Formula	Symmetry	Case	Theory	Remark	low-frequency dielectric constant	experiment
Li2SnN2	P-3m1	+1.5% uniaxial strain along [0001], other dimensions held	DFT (PBEsol)	-	17.4	-
wurtzite AlSb	-	ε_biax = -4.5% in the (0001) plane, all other strains zero	DFT (PBEsol)	-	12.4	unstrained AlSb (F-43m): static permittivity 12.04
InAl5P6	#156	-	DFT (PBEsol)	-	11.0	-
ordered In0.5Al0.5P	#156	+0.5% equibiaxial strain in (0001)	DFT (PBE)	doubtful	12.0	-
ScSbSe2Te	#160	-	PBE+D3(BJ)	doubtful	39.3	-
ScBN2	R3m	on the lattice of GaBN2	DFT (PBEsol)	-	16.7	-
fluorite-type SrCl2	-	-	DFT (PBEsol)	-	7.8	static permittivity 9.19 (298 K)
MgZn3O4	P3m1	-	r2SCAN+D3(BJ)-ATM	-	7.9	-
ordered Mg0.5Zn0.5O	#156	-	r2SCAN meta-GGA	-	15.7	-
cubic Na3PS4	-	uniaxial strain ∥ [111]: +4.5%, transverse dimensions constant	DFT (PBEsol)	-	14.3	-
HfSiO4	#216	-	PBE+D3(BJ)	-	3.9	HfSiO4 (amorphous): static permittivity 11
LiInO2	I41/amd	+3% biaxial strain in the (001) plane, other dimensions held	DFT (PBEsol)	-	32.9	-